Computed values

* PdPt$_4$ in No. 12, uniaxial strain ε = -0.5% along [010]: DFT (LDA) calculated energy gap 0.00 eV
* Zn$_2$Sn$_2$SiO$_8$ in No. 12: MACE-MPA-0 (machine-learned potential) (remark: without LO-TO splitting) maximum zone-center phonon frequency (no LO-TO splitting) 763 1/cm
* Zr$_2$In$_2$C in No. 166: DFT-r2SCAN density of states within about 0.2 eV of the Fermi energy 0.395 states/eV per atom
* Li$_4$H$_{16}$Sb$_3$PC$_4$O$_{12}$ in No. 1, cell parameters taken from Li$_4$H$_{16}$As$_3$PC$_4$O$_{12}$: HSE06+D3 average nearest-neighbour interatomic distance 1.330 Å, mean distance between the antimony site and the 4 closest atoms 1.929 Å
* NbN in No. 109: DFT-r2SCAN C33 646.8 GPa, C44 221.5 GPa, Hill-averaged Poisson ratio 0.203, polycrystalline P-wave velocity 8.980 km s⁻¹, shear sound speed (polycrystalline) 5.479 km s⁻¹, elastic Debye temperature θ$_D$ 813.4 K [expt.: NbN (hexagonal epsilon-NbN, P63/mmc): Poisson's ratio = 0.272 (ceramic, 300 K, ultrasonic interferometry), longitudinal speed of sound = 8.77 km/s (ceramic, 300 K, ultrasonic interferometry), transverse speed of sound = 4.91 km/s (ceramic, 300 K, ultrasonic interferometry), Debye temperature = 738 K (ceramic, 300 K, from elastic constants, ultrasonic interferometry)]
* Cu$_4$ZrS$_4$ in No. 121: OFR2 volume 18.0 Å³/atom
* C$_9$Fe$_3$O$_9$Te$_2$ in No. 2, pressurized to 0.5 GPa: rMS-RPBEl calculated minimum direct energy gap 2.000 eV
* RuNi4Al5 in P3m1, at 2 GPa: DFT-r2SCAN density of states within about 0.2 eV of the Fermi energy 0.628 states/eV per atom